At the OFR2 level, MoRh2 in Cmcm shows a volume of 14.0 Å³/atom.
According to PBEsol, Ti3Ru3GeSi2 in P-62m has a density of states within about 0.2 eV of the Fermi level of 0.582 states/eV per atom, a shear modulus (Hill average) of 90.16 GPa, a Young's modulus (Hill average) of 236.8 GPa, an elastic constant C11 of 346.8 GPa, an elastic constant C12 of 146.7 GPa and an elastic constant C13 of 168.3 GPa.
At the PET-OMat-S (machine-learned potential) level, In4P2AsSb in P3m1 shows a volume of 29.7 Å³/atom.
At the HSE06+BSE level, M'-YTaO4 in P2/c (-1.5% biaxial (010) strain at constant perpendicular cell length) shows a binding energy of the lowest direct exciton of 1.087 eV, an energy of the lowest bright exciton of 5.503 eV and a refractive index at 589 nm with excitons of 2.193.
At the TASK level, Ba3ZrSnPbO9 in P3m1 (remark: doubtful) shows a hole mass (harmonic mean over directions) of 1.240 m_e.
At the HSE06 level, ZnCdS2 in P4/mmm (remark: doubtful) shows a computed band gap of 0.35 eV.
According to r2SCAN, CuBi2F8 in C2/m has a largest spin moment on one atom of 0.794 μB.
According to PBEsol, RbAsCl3F in P1 (remark: without LO-TO splitting) has a top optical phonon of 601 cm-1.
According to vdW-DF-cx, RhNi2Co3 in P4/mmm (remark: doubtful: it includes the strain energy of another functional's geometry) has an energy of formation of 0.07 eV/atom.
According to PET-OMat-S (machine-learned potential), ScSbCo2O6 in R3 (remark: not the ground state) has a shear modulus (Hill average) of 75.19 GPa, a Young's modulus (Hill average) of 196.0 GPa, an elastic constant C11 of 279.8 GPa, an elastic constant C12 of 132.3 GPa, an elastic constant C13 of 110.0 GPa and an elastic constant C33 of 239.8 GPa.
At the r2SCAN level, NbCdGa2 in P4/mmm (constrained to the HfCdGa2 lattice) shows a lowest optical phonon at the zone centre (negative if imaginary) of 101.1 cm⁻¹.
According to r2SCAN+rVV10, Mn2AlB2 MAB phase (uniaxial strain ∥ [100]: +2%) has a density of states within about 0.2 eV of the Fermi level of 0.321 states/eV per atom, a spin polarisation near the Fermi level of 53.46 %, a largest spin moment on one atom of 0.521 μB, an energy relative to the unstrained cell of 3.891 meV/atom and a uniaxial stress, positive in tension of 7.341 GPa. Measurements on unstrained Mn2AlB2 (Cmmm) find an ordered moment of 0.71 μB (for Mn, 1.6 K, neutron powder diffraction).